Calculated properties

[HISS] L12 Pt3Ga: calculated energy band gap = 0.0 eV
[LDA] ZrPd2Al (Immm): calculated energy band gap = 0.0 eV [experiment: ZrPd2Al (Heusler, Fm-3m): band gap 0 eV (a metal, no gap)]
[WC] ScGaAl2N4 (Pmm2, no. 25), (001) biaxial strain, ε = +3%: calculated energy band gap = 2.5 eV
[r2SCAN] BeZn3S3Se (R3m, no. 160): calculated energy band gap = 2.9 eV
[WC] Ta2CrCo3 (R-3m, no. 166): calculated energy band gap = 0.0 eV
[HISS] Ru2CuAl3 (Cmmm, no. 65): calculated energy band gap = 0.0 eV
[GW (G0W0 from r2SCAN)] InScN2 (I-42d): calculated energy band gap = 2.8 eV
[HSE06] HfGeO4 (I41/amd), on the lattice of HfSiO4: calculated energy band gap = 7.0 eV
[PBE0] LuSi2TaO8 (I-4), on the lattice of LaSi2TaO8: calculated energy band gap = 5.7 eV
[HISS] L12 Ni3Ge: calculated energy band gap = 0.0 eV
[LDA] La3Te2S (P-3m1), at 4 GPa: calculated energy band gap = 0.0 eV
[HSE06+D3(BJ)] ordered Al2Se1.5S1.5 (Cm, no. 8): calculated energy band gap = 2.2 eV
[DD-RSH-CAM] CdI2-type SiS2 (P-3m1), at 1.5 GPa: calculated energy band gap = 2.3 eV
[RS-DDH+SOC] MgLiCuSnS4 (I-4), +3% biaxial strain in the (001) plane: calculated energy band gap = 2.3 eV
[HISS] TiSeTe (P-3m1, no. 164), in the unit cell of HfSeTe: calculated energy band gap = 0.0 eV
[B1WC] N (Cmcm, no. 63), uniaxially strained by +3% along [010], zero transverse strain: calculated energy band gap = 9.3 eV [experiment: N2 (Pa-3): optical gap 8.5 eV (film, 6 K, VUV absorption)]
[mBEEF] Co2PdAl3 (P4/mmm, no. 123): calculated energy band gap = 0.0 eV
[HSE06] In2GeI4 (C2/m, no. 12), in the unit cell of In2SnI4: calculated energy band gap = 2.0 eV
[rSCAN] hcp Ru: calculated energy band gap = 0.0 eV [experiment: band gap 0 eV (a metal, no gap)]
[BLYP] L12 PtCu3, uniaxially strained by +3% along [110], zero transverse strain: calculated energy band gap = 0.0 eV [experiment: unstrained PtCu3 (ordered L1_2, Pm-3m): band gap 0 eV (metallic, no gap)]
[HSE06] Ta3Sb2 (R-3m, no. 166): calculated energy band gap = 0.0 eV
[HSE06] NaInS2 (C2, no. 5): calculated energy band gap = 2.7 eV [experiment: NaInS2 (R-3m): band gap 2.3 eV]
[HSEsol] V5RuGa2 (P-4m2): calculated energy band gap = 0.0 eV
[HSE06] CuTa2Sb3 (P-4m2, no. 115): calculated energy band gap = 0.0 eV
[PBEsol] ordered Ga0.625Al0.375P (P3m1, no. 156): calculated energy band gap = 1.4 eV
[DD-PBE0] NaCuSe (Cmcm, no. 63), P = 4 GPa: calculated energy band gap = 2.4 eV
[optB88-vdW] K2BaPtO4 (I-4m2, no. 119): calculated energy band gap = 0.0 eV
[r2SCAN50] Ba3Sc2Cu2O5S2 (I4/mmm, no. 139), uniaxially strained by -2.25% along [001], zero transverse strain: calculated energy band gap = 5.9 eV [experiment: unstrained Ba3Sc2Cu2O5S2 (I4/mmm): band gap 3.24 eV (powder, diffuse reflectance)]
[HSE06] Ni3Se5O (R3): calculated energy band gap = 0.0 eV
[mTASK] Ba2NH (P-3m1, no. 164): calculated energy band gap = 2.9 eV
[B3PW91] MgPtO3 (R3c, no. 161): calculated energy band gap = 3.0 eV
[r2SCAN] HfTi4NbN6 (P4/mmm, no. 123): calculated energy band gap = 0.0 eV